Computed values

Q: What does HSE give for rutile tin dioxide (P42/mnm, #136)?
A: The theoretical least direct gap is 2.93 eV and the density is 6.94 g/cm³.
When it is measured, the band gap is 3.54 eV and the density is 7 g/cm³ (tetragonal).

Task: estimate the revTPSS result for MnP-type platinum silicide.
Answer: volume 14.8 Å³/atom
As measured, it has a volume of 14.95 Å³/atom (diffraction).

Q: What does GGA-PBEsol give for tetragonal Zr5AgHg2 (P42/mcm, #132)?
A: The bulk modulus is 114 GPa.

Q: What does r²SCAN give for a neutral vacant N site (Va_N) in rhombohedral TiVRe10N6 (R3m, #160)?
A: The change of the net moment by a vacancy is 0.00 μB.

Q: What does r²SCAN give for monoclinic LiSr3Ca2YMg11N12 (Cm, #8)?
A: The magnetic moment is 0.00 μB/atom.

Task: estimate the r2SCAN+rVV10 result for a (01-5)-oriented surface of triclinic Li3V4O12 (P-1, #2) (remark: about 0.6 eV more on a face of like energy; a learned potential puts a cut that couldn't be used 0.10 J/m² lower).
Answer: semilocal ionisation energy 6.63 eV and semilocal electron affinity 5.36 eV

Task: estimate the r²SCAN result for an interstitial H atom (H_i) in tetragonal ZnAl2SnN4 (I-4, #82).
Answer: volume that one added H atom takes up 9.7 Å³ and change of the cell's net moment with one H atom added 0.00 μB

Q: What does r²SCAN give for monoclinic Sc4SnO (C2/c, #15)?
A: The formation energy is -1.30 eV/atom.

Q: What does r²SCAN give for trigonal KSc2Hf3B8O2 (P-3m1, #164)?
A: The bulk modulus is 186 GPa.

Q: What does r2SCAN+rVV10 give for rhombohedral Ca2Th5N6Cl2F4 (R-3m, #166)?
A: The formation energy is -2.77 eV/atom.

Q: What does r²SCAN give for a (110)-oriented surface of body-centered cubic molybdenum?
A: The adsorption energy of H2O by r2SCAN is -0.64 eV, the adsorption energy of NH3 by r2SCAN is -0.99 eV and the adsorption energy of H2O less that of NH3 by r2SCAN is 0.35 eV.

Q: What does r²SCAN give for SrSm3Si4 (Cmcm) (remark: 4f moments left out)?
A: The magnetic moment is 0.00 μB/atom.

Task: estimate the r2SCAN+rVV10 result for rhombohedral InGe6Se8 (R-3, #148).
Answer: bulk modulus 29 GPa

Q: What does GGA-PBEsol give for rhombohedral KGe2(AsO4)3 (R-3, #148)?
A: The bulk modulus is 68 GPa.

Task: estimate the HSE result for Rb2Mg7Mo12O32 (P-3m1).
Answer: theoretical least direct gap 2.71 eV

Task: estimate the r2SCAN+rVV10, against HSE06's band edges result for an interstitial H atom (H_i) in monoclinic Ag2HgSiTe3Se (Cm, #8).
Answer: defect's deepest level, from the nearer band edge 0.42 eV, defect's donor level, below the conduction-band bottom 0.51 eV, defect's acceptor level, above the valence-band top 0.42 eV and formation energy of interstitial H⁺ at the valence-band top 1.05 eV

Task: estimate the rev-vdW-DF2 result for tetragonal Nb4SbO8(PO4)3 (P-4, #81).
Answer: density 4.36 g/cm³ and energy above competing phases 58 meV/atom

Task: estimate the HSE06+D3 result for rhombohedral Ba2AsCl (R-3m, #166).
Answer: formation energy -1.98 eV/atom

Q: What does r2SCAN+rVV10 give for cubic RbLaTi2O6 (Pm-3m, #221)?
A: The volume is 12.1 Å³/atom.

Task: estimate the r2SCAN+rVV10 result for Li16Zn8Al16Se39 (P1).
Answer: theoretical band gap 2.79 eV

Task: estimate the GGA-PBEsol result for cubic PdPtIn2 (Fm-3m, #225) (compare: mixture).
Answer: band gap in PBEsol 0.00 eV

Task: estimate the r²SCAN result for a (001)-oriented surface of monoclinic Y4Hf6Ga2N5 (C2/m, #12).
Answer: surface energy 1.24 J/m2

Q: What does r²SCAN give for K2CuSc5Ta2W6O32 (P2)?
A: The formation energy is -2.81 eV/atom.

Task: estimate the r2SCAN+rVV10 result for KY2InSe4 (P2/m).
Answer: volume 28.3 Å³/atom

Task: estimate the r²SCAN result for a (001)-oriented surface of tetragonal Pb2ZnSi2O7 (P42/mnm, #136).
Answer: adsorption energy of H2O -0.89 eV

Q: What does r2SCAN+D4 give for monoclinic V2W3O14 (Cm, #8)?
A: The density is 5.60 g/cm³ and the energy above competing phases is 51 meV/atom.

Q: What does r²SCAN give for tetragonal Re2Al (I4/mmm, #139)?
A: The density is 15.57 g/cm³, the energy above competing phases is -67 meV/atom, the cohesive energy is 6.53 eV/atom and the states at Fermi level is 0.46 per eV per atom.

Q: What does r²SCAN give for a (100)-oriented surface of orthorhombic BaSiSe2S (Pnma, #62)?
A: The surface energy is 0.37 J/m2.

Q: What does r2SCAN+rVV10 give for monoclinic La4Si2PO8Cl (P21/m, #11)?
A: The shear modulus is 49 GPa and the Young's modulus is 124 GPa.

Q: What does r²SCAN give for NiPt2 (P-3m1)?
A: The density is 17.59 g/cm³, the energy above competing phases is -19 meV/atom, the cohesive energy is 5.47 eV/atom and the states at Fermi level is 0.48 per eV per atom.

Task: estimate the r²SCAN result for a neutral vacant Cd site (Va_Cd) in rhombohedral HgCd2O3 (R-3m, #166) (Cd-rich).
Answer: formation energy 5.30 eV

Q: What does HSEsol give for monoclinic ordered Ge0.75Si0.25O2 (P21/c, #14)?
A: The magnetic moment is 0.00 μB/atom.